anti-CdI2-type dititanium oxide, +2% strain applied along the [1-100] axis
functional: OFR2
volume: 12.1 Å3/atom

BeCd<sub>2</sub>S<sub>4</sub>Zn (space group R3m)
functional: HSE06
calculated E<sub>g</sub>^dir: 2.604 eV

As<sub>7</sub>B<sub>4</sub>Ga<sub>3</sub> (space group R3m)
functional: PBEsol
lowest q = 0 optical phonon frequency ν<sub>opt</sub> (minus sign if imaginary): 41.84 cm⁻¹
Tr(κ<sub>L</sub>)/3 at 300 K: 31.68 W/mK
κ<sub>L</sub> perpendicular to c at 300 K: 39.36 W/mK
κ<sub>L</sub>,c(300 K): 16.31 W/mK
mean κ<sub>lat</sub> of the monoisotopic crystal at T = 300 K: 32.55 W/mK

GeMo<sub>2</sub>Si (space group P2/m)
functional: PBEsol
⟨d<sub>NN</sub>⟩ (Mo site, 12-fold coordination): 2.801 Å

RbIrS2 (space group R3m)
functional: LDA
volume: 20.1 Å3/atom

AlPtY (space group P-62m)
functional: PET-OMAD-S (machine-learned potential)
elastic tensor component C<sub>44</sub>: 50.86 GPa
ν<sub>VRH</sub>: 0.359
polycrystalline longitudinal sound velocity: 4.183 km/s
S-wave velocity of the polycrystalline material: 1.964 km/s
elastic Debye temperature θ<sub>D</sub>: 245.7 K

magnesia
functional: r²SCAN
volume: 9.3 Å3/atom
expt.: volume = 9.34 Å³/atom (diffraction)

OSSb<sub>2</sub>Se (space group C2/m)
functional: SevenNet-0+D3(BJ) (machine-learned potential)
E<sub>f</sub>: -0.67 eV atom⁻¹

CdPbS<sub>2</sub> (space group R3m)
functional: r²SCAN
lowest q = 0 optical phonon frequency ν<sub>opt</sub> (minus sign if imaginary): -26.61 cm⁻¹

CNbTi<sub>2</sub> (space group C2/m)
functional: MACE-MPA-0 (machine-learned potential)
bulk modulus B<sub>0</sub>: 162 GPa

HfN<sub>2</sub>Ti<sub>2</sub>Zr (space group Pm)
functional: PET-MAD-S 1.6 (machine-learned potential)
bulk modulus B<sub>0</sub>: 178 GPa

AsGa<sub>2</sub>Sb (space group Cm), +3% strain applied along the [100] axis
functional: PBEsol
remark: without LO-TO splitting
maximum zone-center phonon frequency (no LO-TO splitting): 244 cm⁻¹